According to DFT (r2SCAN), TaCo2 (Fd-3m) (remark: doubtful) has a ΔHf of -0.1 eV/atom.
According to DFT (PBE), WPb2 (P6222) (+2% biaxial strain in the (0001) plane) has a N(E) within ~0.2 eV of EF of 0.626 states/eV per atom.
At the HSE06@PBE level, CdPbO2 (P4mm, no. 99) shows a calculated lowest direct bandgap of 2.989 eV.
According to rev-vdW-DF2, wurtzite SnC (P63mc) has a ΔHf of 0.7 eV/atom.
At the PBE+D3 level, Ba2SnPbO6 (P4/mmm, no. 123) (remark: doubtful) shows an elastic stiffness c44 of 69.24 GPa, a νH of 0.238, a polycrystalline longitudinal sound velocity of 5.500 km/s, a shear sound speed (polycrystalline) of 3.226 km/s and an elastic-constant Debye temperature TD of 427.4 K.
According to RPBE, LaTaO4 (P-4m2) (remark: doubtful: it includes the strain energy of another functional's geometry) has a ΔHf of -2.7 eV/atom.
According to DFT (PBEsol), Ba2SrTi3O9 (Cm) (+0.5% biaxial strain in the (001) plane) has a calculated lowest direct bandgap of 2.385 eV.
According to DFT (PBE), ScPb2SbO6 (P4/mmm, no. 123) (+2.4% biaxial strain in the (100) plane) has a cell volume per atom of 14 Å³ per atom.
At the DFT (PBEsol) level, PbHfO2S (Pmm2, no. 25) (at 16 GPa) shows a calculated energy band gap of 1.1 eV.
According to DFT (PBEsol), Ga3N2P (P3m1, no. 156) (+1.2% biaxial strain in the (0001) plane) has a cell volume per atom of 14 Å³ per atom.
At the DFT (PBEsol) level, a 2D form of WS2 (+1% biaxial strain in its plane) (remark: without LO-TO splitting) shows a maximum zone-center phonon frequency (no LO-TO splitting) of 433 cm⁻¹.
At the DFT (PBEsol) level, Na2H2AsI (Pm, no. 6) shows a cell volume per atom of 20 Å³ per atom.
According to DFT (LDA), BaAu2Se4 (I4_1/a, no. 88) has a mass per unit volume of 7.628 g/cm3, a mean nearest-neighbour distance of 2.561 Å, a lattice parameter a of 7.673 Å, a lattice constant c of 12.53 Å and a mean Ba-site bond distance (CN = 8) of 3.257 Å.
At the DFT (PBEsol) level, HfMoB4 (Pmmm) shows a ΔHf of -0.7 eV/atom.
At the vdW-DF-cx level, Ga2AlN3 (P3m1, no. 156) shows a calculated energy band gap of 2.3 eV. Measurements on Ga2AlN3 (alloy, P63mc) find a band gap of 4.09 eV (film, photoluminescence peak).
According to SevenNet-0 (machine-learned potential), β-GaN has a calculated Vickers hardness (empirical relation) of 12.84 GPa, a polycrystalline longitudinal sound velocity of 7.081 km/s, a shear sound speed (polycrystalline) of 3.790 km/s and an elastic-constant Debye temperature TD of 554.5 K. Measurements on it find a Knoop hardness of 1830 kgf/mm² (zincblende). Measurements on GaN (P63mc) find a transverse speed of sound of 4.444 km/s (single crystal, average of measured single-crystal elastic constants). Measurements on GaN (wurtzite, P63mc) find a longitudinal speed of sound of 8 km/s and a Debye temperature of 600 K.